Calculated properties

Formula & Symmetry & System & Functional & Remark & Result & experiment \\
\hline
cubic barium metatitanate & Pm-3m, cubic & biaxially strained by -4.5% in the (001) plane & rigid-ion Morse (force field) & without LO-TO splitting & maximum zone-center phonon frequency (no LO-TO splitting) 722 cm⁻¹ & unstrained BaTiO3 (P4mm): highest zone-centre phonon = 515 cm⁻¹ (single crystal, Raman) \\
β-copper tetraiodomercurate & I-42m, tetragonal & biaxially strained by +2.4% in the (100) plane & DFT (PBEsol) & - & calculated Eg 0.55 eV & Cu2HgI4 (I-42m): band gap = 1.96 eV (film, optical measurement) \\
SrAg2ZrTe4 & Cmm2 & - & SevenNet-l3i5 (machine-learned potential) & - & arithmetic mean of the Voigt and Reuss shear moduli 10.29 GPa; polycrystalline Young's modulus (Hill) 26.19 GPa; Poisson's ratio (Voigt–Reuss–Hill average) 0.272; longitudinal sound velocity vl (polycrystalline) 2.416 km/s; transverse sound velocity vt of the polycrystalline aggregate 1.352 km/s; ΘD (elastic) 139.2 K & - \\
MnFeCo3Ni3 & Pmm2 & on the lattice of MnFePd3Ni3 & vdW-DF & - & density of states N(E) averaged over approximately EF ± 0.2 eV 1.088 states/eV per atom; spin polarization around the Fermi energy -62.53 %; maximum site-projected spin moment 3.338 μB & - \\
BaAu2ZrSe4 & Imm2, orthorhombic & - & DFT (PBE) & - & volumetric mass density 6.122 g/cm³; mean nearest-neighbour distance 2.669 Å; cell parameter a 5.213 Å; unit-cell parameter b 5.403 Å; unit cell dimension c 18.07 Å; avg. NN distance at the Ba site (5 neighbors) 3.313 Å & - \\
Ge2N2O & Cmc2_1, orthorhombic & - & SevenNet-0 (machine-learned potential) & - & ΔEf -0.59 eV/atom & - \\
SiGe & Cm, monoclinic & under uniaxial strain of +3% in the [100] direction, other dimensions fixed & DFT-LDA & - & strain-induced change in total energy 9.369 meV/atom; uniaxial stress σ (positive in tension) 4.752 GPa & - \\
Ge3Hf3N8 & R-3m & - & PET-OMAD-S+D3(BJ) (machine-learned potential) & - & wavenumber of the lowest-lying optical phonon at the Brillouin zone centre (negative if imaginary) 56.13 cm⁻¹ & - \\
VTaNbC3 & I4mm, tetragonal & - & SevenNet-l3i5 (machine-learned potential) & - & bulk modulus B 339 GPa & - \\
InAlSb2 & Pmn2_1, orthorhombic & +1.5% equibiaxial strain in (100), other strain components zero & SevenNet-l3i5 (machine-learned potential) & - & wavenumber of the lowest-lying optical phonon at the Brillouin zone centre (negative if imaginary) 32.14 cm⁻¹ & - \\
SiBr4 & P21/c & +1.5% biaxial strain in the (100) plane & DFT-LDA & - & calculated Eg^dir 3.889 eV & - \\
AgGaTe2 & I-42d & - & DFT (PBEsol) & - & single-crystal elastic constant C33 61.97 GPa; single-crystal elastic constant C44 24.37 GPa; Poisson's ratio (Voigt–Reuss–Hill average) 0.336; longitudinal sound velocity vl (polycrystalline) 3.489 km/s; transverse sound velocity vt of the polycrystalline aggregate 1.734 km/s; ΘD (elastic) 186.8 K & longitudinal speed of sound = 2.99 km/s, Debye temperature = 182 K (calorimetric, low-temperature heat capacity) \\
Sc2InGaO6 & P-6m2, hexagonal & - & SevenNet-0+D3(BJ) (machine-learned potential) & - & ΔEf -2.65 eV/atom & - \\
NbRu & R-3m & - & DFT (PBEsol) & - & volumetric mass density 10.41 g/cm³; mean nearest-neighbour distance 2.753 Å; cell parameter a 2.844 Å; unit cell dimension c 13.26 Å; smallest separation between any ruthenium atom and another atom 2.753 Å & - \\
wurtzite carborundum & - & biaxially strained by +0.75% in the (0001) plane & DFT-LDA & without LO-TO splitting & maximum zone-center phonon frequency (no LO-TO splitting) 845 cm⁻¹ & unstrained SiC (3-layer polytype, F-43m): highest zone-centre phonon = 795 cm⁻¹ (Raman) \\
Bi4S3Te3 & Cm, monoclinic & biaxially strained by +0.8% in the (100) plane & DFT-LDA & - & calculated Eg^dir 0.411 eV & unstrained Bi2Te1.5S1.5 (alloy, R-3m): band gap = 0.2 eV (ARPES at 10-80 K) \\
SnSi2 & P6/mmm, hexagonal & - & revPBE & - & calculated Eg 0.00 eV & - \\
SnF4 & I4/mmm & -0.8% biaxial strain in the (001) plane & HSE06@PBE & - & calculated Eg 5.56 eV & - \\
Ga2BAs3 & P3m1 & at 0.5 GPa & mBJ & - & calculated Eg 0.68 eV & - \\
In4AlP5 & R3m, rhombohedral & +1% [0001] uniaxial strain & vdW-DF-cx & - & calculated Eg^dir 0.992 eV & Al0.2In0.8P (P63mc): band gap = 1.8 eV (nanostructure, 300 K, broad cathodoluminescence peak assigned to the shell) \\
Ge5Si & Imm2 & -2% uniaxial strain along [100] & DFT (PBEsol) & without LO-TO splitting & maximum zone-center phonon frequency (no LO-TO splitting) 394 cm⁻¹ & - \\
V2CP MAX phase & P6_3/mmc, hexagonal & - & DFT-LDA & - & volume per atom 10.6 Å³ per atom & - \\
Zn2SnGeO6 & R3 & +1.5% biaxial strain in the (0001) plane & rigid-ion Morse (force field) & - & strain-induced change in total energy 5.519 meV/atom; average in-plane stress (σxx + σyy)/2 (tensile > 0) 5.663 GPa & - \\
MgCoO2 & R-3m, rhombohedral & - & rigid-ion Morse (force field) & - & bulk modulus B 164 GPa & - \\
alpha-divanadium pentoxide & - & +1% equibiaxial strain in (100), other strain components zero & DFT (PBEsol) & - & hole eff. mass (directional harmonic avg.) 3.124 mₑ; strain-induced change in total energy 0.954 meV/atom; average in-plane stress (σxx + σyy)/2 (tensile > 0) 1.417 GPa & - \\
L12 Ni3Ge & - & under an applied pressure of 8 GPa & PET-OMAD-S (machine-learned potential) & without LO-TO splitting & maximum zone-center phonon frequency (no LO-TO splitting) 314 cm⁻¹ & - \\
Mg3SSeTe & P3m1 & - & PET-OMat-S (machine-learned potential) & - & arithmetic mean of the Voigt and Reuss shear moduli 14.74 GPa; polycrystalline Young's modulus (Hill) 39.63 GPa; single-crystal elastic constant C11 66.36 GPa; single-crystal elastic constant C12 32.25 GPa; single-crystal elastic constant C13 27.13 GPa; single-crystal elastic constant C33 75.59 GPa & - \\
anatase (titanium(IV) oxide) & - & biaxially strained by -1.5% in the (001) plane & GFN1-xTB (tight binding) & - & volume per atom 10.1 Å³ per atom & unstrained TiO2 (I41/amd): volume = 12.01 Å³/atom (diffraction) \\
WMoRu2Co4 & Amm2 & +1% biaxial strain in the (001) plane & PET-OMat-S (machine-learned potential) & - & strain-induced change in total energy 3.947 meV/atom; average in-plane stress (σxx + σyy)/2 (tensile > 0) 4.967 GPa & - \\
Ga7P4As3 & R3 & - & DFT (PBEsol) & - & bulk modulus B 78 GPa & - \\
MnCoNi2 & Pmmm, orthorhombic & - & WC & - & calculated Eg 0.00 eV & - \\
SnCdSe2 & P3m1, trigonal & in the PbCdSe2 lattice & HSE06 hybrid DFT & - & calculated Eg 1.19 eV & - \\